Computed values

Calculations on TbCo3B2 [P6/mmm] with DFT (r2SCAN) yield a theoretical density of 9.22 g/cm3, an energy relative to the most stable decomposition products of 28 meV/atom and a DOS(E_F) of 0.33 per eV per atom.
With DFT-PBE, we obtain for Bi₂Si₂O₇ [P1̄] (NSP calculation) a calculated bandgap energy of 3.02 eV.
With r2SCAN+rVV10, we obtain for the Ca-Y-Ni compound CaY₂Ni₂ [P6₃/mmc] a formation enthalpy of -0.20 eV atom⁻¹.
Calculations on LuHBr2 [P63/mmc] with r2SCAN+rVV10 yield a formation enthalpy of -1.67 eV atom⁻¹.
Calculations on the yttrium hafnium nitride YHf₃N₄ [P6₃/mmc] with DFT (r2SCAN) yield a V/N of 12.2 Å³ per atom.
Calculations on La2Os3B5 [C2] with DFT (r2SCAN) yield a formation enthalpy of -0.54 eV atom⁻¹.
With DFT (r2SCAN), we obtain for ZrGeF₆ [R3̄] a V/N of 17.1 Å³ per atom.
Calculations on FeO(OH) [Pm] with r2SCAN+U yield a V/N of 12.3 Å³ per atom. In the lab, FeO(OH) (Cmc21) shows a volume of 9.31 Å³/atom (diffraction).
Calculations on the manganese cobalt nickel germanide MnCoNiGe [F4̄3m] with DFT-PBEsol yield a V/N of 11.5 Å³ per atom.
Calculations on IrPSe [Pmn2₁] with DFT (r2SCAN) yield a magnetic moment per atom of 0.00 μB per atom.
Calculations on the cesium zinc antimonide CsZnSb [P6̄m2] with r2SCAN+rVV10 yield a bulk modulus B of 29 GPa.
With PBEsol against the same mixture, we obtain for the strontium calcium hafnium oxide Sr₃CaHfO₆ [R3̄c] (compare: mixture) a PBEsol decomposition energy ΔE_decomp (compound minus competing-phase mixture) of 38 meV/atom.
Calculations on Si₄B₂O₉F₄ [P1] with DFT-PBE yield a V/N of 27.7 Å³ per atom.
With DFT (r2SCAN), we obtain for MnFe2SiN4 [I-42m] a formation enthalpy of -0.57 eV atom⁻¹.
With DFT (r2SCAN), we obtain for the Zr-V-Fe compound Zr₂V₃Fe [R3̄m] a largest atom-resolved magnetic moment of 1.85 Bohr magnetons, a volume magnetization μ_0M of 0.13 T and a magnitude of the spin polarisation P at the Fermi energy of 35 %.
Calculations on cubic perovskite SrZrO₃ with hybrid DFT (HSE06) yield a formation enthalpy of -3.37 eV atom⁻¹. Measurements on SrZrO3 (Pnma) find a formation enthalpy of -1767.3 kJ/mol (298 K).
With DFT (r2SCAN), we obtain for Li4MnNiN2 [Pmma] a magnetic moment per atom of 0.00 μB per atom.
Calculations on the lithium cobalt chloride Li₅CoCl₈ [Immm] with r2SCAN+U yield a theoretical density of 2.36 g/cm3 and an energy relative to the most stable decomposition products of 43 meV/atom.
Calculations on CaNiGa2 [Cmcm] with r2SCAN+rVV10 yield a formation enthalpy of -0.53 eV atom⁻¹.
Calculations on bismuthinite (Bi₂S₃) with r2SCAN+rVV10 yield a theoretical density of 6.81 g/cm3, an energy relative to the most stable decomposition products of -83 meV/atom and a cohesive energy per atom of 3.32 eV atom⁻¹. In the lab, it shows a density of 6.78 g/cm³ (orthorhombic, 298 K) and a cohesive energy of 2.89 eV per atom (heats of formation).
With DFT (r2SCAN), we obtain for Zn₃(SO₄)₂(TeO₃) [P1] a calculated bandgap energy of 4.62 eV.
With DFT (r2SCAN), we obtain for CaThN2 [I41/amd] a formation enthalpy of -1.65 eV atom⁻¹.
With PBEsol+DMFT at 600 K with a fixed double counting, paramagnetic, we obtain for ScTiCo2 [Fm-3m] (double counting: fixed, kelvin: 600) a DMFT bandgap E_g in the PM phase of 0.0 eV, a mass enhancement m*/m from DFT+DMFT of 1.6, a linear specific-heat coefficient γ (DMFT, per f.u.) of 18.2 mJ/(mol K²), a DMFT long-time local moment along one axis in the paramagnetic state, maximum over sites of 0.4 Bohr magnetons and a max. local √⟨m_z²⟩ (DMFT) of 1.62 Bohr magnetons.
With DD-r2SCANH with spin-orbit coupling, we obtain for the potassium copper oxide KCuO₂ [Cmcm] a calculated bandgap energy of 4.27 eV.
Calculations on O [Cmcm] (NSP calculation) with r2SCAN+D4 yield a calculated direct band gap of 0.98 eV.
Calculations on LiZrNF₂ [R3m] with hybrid DFT (HSE06) yield a calculated bandgap energy of 4.85 eV.
With r2SCAN+D4, we obtain for SiH₃I [Cmc2₁] a V/N of 20.3 Å³ per atom. In experiments on SiH3I (P21/c), the volume is 19.59 Å³/atom (diffraction).
Calculations on the strontium thorium fluoride SrThF₆ [C2/m] with hybrid DFT (HSE06) yield a calculated direct band gap of 9.01 eV.
With DFT-PBE, we obtain for MnGa3As4 [I-42m] a formation enthalpy of -0.19 eV atom⁻¹.
With DFT (r2SCAN), we obtain for ScOsZn [Cmcm] a V/N of 16.2 Å³ per atom.
Calculations on the cesium rubidium iridium oxide Cs₂Rb₂IrO₄ [C2/m] with DFT (r2SCAN) yield a theoretical density of 5.57 g/cm3, an energy relative to the most stable decomposition products of -1 meV/atom and a cohesive energy per atom of 3.71 eV atom⁻¹.
Calculations on Cs2CuPdCl5 [P4/mmm] with hybrid DFT (HSE06) yield a calculated direct band gap of 1.54 eV.